tetragonal Al<sub>4</sub>InRh<sub>5</sub> (space group No. 123) by DFT (r2SCAN) -> elastic stiffness constant C<sub>33</sub> 292.4 GPa, elastic stiffness constant C<sub>44</sub> 104.5 GPa, polycrystalline Poisson's ratio ν (Hill average) 0.284, speed of sound (longitudinal, polycrystalline) 6.163 km/s, v<sub>t</sub> (polycrystal) 3.382 km/s, Debye temperature (elastic) 467.2 K
hexagonal AlAgTi (space group No. 194) by SG4 -> enthalpy of formation -0.19 eV/atom
AuS2Cl (space group C2221), +1% uniaxial strain along [100], other dimensions held by TASK -> calculated E<sub>g</sub>^dir 1.637 eV
CuAuInAlTe4 (space group I-4), -0.8% biaxial strain in the (110) plane by DFT-PBEsol -> E(ε) − E(0) 1.044 meV per atom, average in-plane normal stress (+ tensile, − compressive) -0.719 GPa
Ti<sub>3</sub>C<sub>2</sub>Si MAX phase by DFT-PBEsol -> V/N 11.7 Å³ per atom; vs measured: volume = 11.96 Å³/atom (diffraction)
tetragonal WMoO<sub>6</sub> (space group No. 99) by hybrid DFT (HSE06) -> calculated E<sub>g</sub>^dir 1.222 eV
monoclinic Ni<sub>3</sub>GeS<sub>4</sub> (space group No. 7) by DFT (LDA) (remark: doubtful: it includes the strain energy of another functional's geometry) -> enthalpy of formation -0.46 eV/atom
orthorhombic SnAlLaCa (space group No. 38), on the lattice of CaLaGaSn by PET-MAD-S 1.6 (machine-learned potential) -> polycrystalline shear modulus in the Voigt-Reuss-Hill approximation 29.72 GPa, isotropic Young's modulus in the Voigt–Reuss–Hill (VRH) scheme 75.28 GPa, polycrystalline Poisson's ratio ν (Hill average) 0.266, speed of sound (longitudinal, polycrystalline) 4.505 km/s, v<sub>t</sub> (polycrystal) 2.542 km/s, Debye temperature (elastic) 273.1 K
orthorhombic Ni<sub>4</sub>Zr<sub>3</sub>Ge<sub>2</sub>Si<sub>2</sub> (space group No. 71) by DFT-PBEsol -> Debye temperature (elastic) 520.2 K
corundum-type Mg4Ta2O9 (space group P-3c1), -1% biaxial strain in the (11-20) plane by DFT-PBEsol (remark: doubtful) -> m<sub>h</sub>* (harmonic average over directions) 1.267 m_e
orthorhombic HfO<sub>2</sub> (space group No. 29) by DFT (r2SCAN) -> polycrystalline shear modulus in the Voigt-Reuss-Hill approximation 123.0 GPa, isotropic Young's modulus in the Voigt–Reuss–Hill (VRH) scheme 313.0 GPa, polycrystalline Poisson's ratio ν (Hill average) 0.272, speed of sound (longitudinal, polycrystalline) 6.087 km/s, v<sub>t</sub> (polycrystal) 3.405 km/s; vs measured: HfO2 (P21/c): shear modulus = 109.2 GPa (powder, sonic resonance at room temperature); HfO2 (phase not stated): Young's modulus = 220 GPa, Poisson's ratio = 0.25 (bulk value)
tetragonal BePbSTe (space group No. 119) by DFT (r2SCAN) -> volumetric mass density 6.193 g/cm^3, average nearest-neighbor distance 2.427 Å, a-axis lattice constant 6.174 Å, c-axis length 10.57 Å, mean distance between the beryllium site and the 6 closest atoms 2.817 Å